Simulation summary

Experimentally, LiBiO2 (Ibam) has a volume of 14.51 Å³/atom (diffraction). With MACE-MPA-0+D3(BJ) (machine-learned potential), we obtain for LiBiO2 (space group P21/m) a volume of 15.0 Å³/atom.
With r²SCAN, we obtain for Rh5PtAl6 (space group Cmmm) a lattice constant a of 4.135 Å, a lattice constant b of 12.41 Å, a lattice constant c of 6.275 Å, a density of 8.986 g/cm³ and a mean distance to the nearest neighbour of 2.579 Å.